We ran GGA-PBEsol on a 2D sheet of BiSbTe₃ and found that its electron effective mass is 0.09 m_e.
When HP3-SiS₂ (+1.6% equibiaxial strain in (001)) is calculated with revPBE+D3(BJ) (remark: doubtful: it relaxed to a cell whose proportions differ from the given one's by over 8%), the volume is 20 Å³/atom. Experimentally, unstrained SiS2 (I-42d) has a volume of 21.34 Å³/atom (diffraction).
We ran GGA-PBEsol on Al₂Ga₂InAs₅ (space group Cm) (under uniaxial strain of +2% in the [010] direction) and found that its volume is 25 Å³/atom.
We ran GGA-PBE on Al₂InNAs₂ (space group I-4m2) and found that its formation energy is -0.3 eV/atom.
When NbW2Si6 (space group C2/m) is calculated with GGA-PBE, the volume is 14 Å³/atom.
When Zr₃Ge₃N₈ (space group R3) is calculated with r²SCAN (remark: doubtful), the electron effective mass is 2.04 m_e.
We ran PBE+D3(BJ) on MoWS₄ (space group Cm) (-2.4% equibiaxial strain in (100)) and found that its hole mass (harmonic mean over directions) is 0.799 m_e, its energy relative to the unstrained cell is 19.48 meV/atom and its mean in-plane stress, positive in tension is -7.635 GPa.
When ZrGe2O6 (space group C222) is calculated with r²SCAN, the electron effective mass is 0.79 m_e.